DFT results

Crystal	Symmetry	Case	Method	V/N [Å³ per atom]	measured
Mg2ZnHgTe4	Amm2	-	DFT (r2SCAN)	32.8	-
Bi2TeO6	Aea2, no. 41	(001) plane strained biaxially by -0.75%	DFT (r2SCAN)	13.3	-
SnIn2CdAs3P	Cm, no. 8	Cm ordering, 67% unlike pairs	DFT (r2SCAN)	27.7	-
AlZnSr6	Cmmm, no. 65	-	DFT (r2SCAN)	42.6	-
GaAl2Fe9	P-3m1, no. 164	-	DFT (r2SCAN)	12.1	-
CaMgAl4	F-43m	-	hybrid DFT (HSE06)	20.1	-
HfGe2SSe5	Cm	-	r²SCAN+D3(BJ)	23.8	-
ZrAu3NaTe4	Imm2, no. 44	-	DFT (PBEsol)	29.9	-
ordered Ga0.5Al0.5As	C2/m, no. 12	-	DFT (PBEsol)	23.3	-
AlCuAgPt	Pmmm, no. 47	(001) plane strained biaxially by -0.8%	DFT (LDA)	13.8	-
Hg4SSeTe2	P1	-	PET-OMat-S+D3(BJ) (machine-learned potential)	31.3	-
Ag3LiC4N4S4	P1, no. 1	-	DFT (PBEsol)	17.3	-
BiSnGa	I4mm, no. 107	(100) plane strained biaxially by -0.5%	DFT (r2SCAN)	25.7	-
TiSi4C5	R3m, no. 160	-	PET-OMat-S (machine-learned potential)	11.0	-
V4N	Pm-3m, no. 221	-	DFT (r2SCAN)	11.9	-
CuCoRu2Al4	Amm2, no. 38	-	PET-OMat-S (machine-learned potential)	13.0	-
Cd6OTe5	P3m1, no. 156	-	DFT (PBEsol)	31.1	-
B2 IrAl	Pm-3m	-0.75% biaxial strain in the (111) plane	r²SCAN+rVV10	13.2	-
TiMn4Al	F-43m	-1.5% biaxial strain in the (111) plane	DFT (r2SCAN)	11.9	-
beta-MoGe2	I4/mmm, no. 139	+0.8% [110] uniaxial strain	DFT (PBEsol)	14.9	unstrained MoGe2 (Pnma): volume = 15.65 Å³/atom (diffraction)
IrI3	P-31m, no. 162	-	rVV10	34.3	-
Ga5N4P	I-4m2, no. 119	(001) plane strained biaxially by +0.5%	GFN1-xTB (tight binding)	14.9	-
NiBa2P2	I4/mmm, no. 139	-	DFT (r2SCAN)	31.9	-
GaRh6Zr	P4/mmm, no. 123	-	PET-OMat-S (machine-learned potential)	14.9	-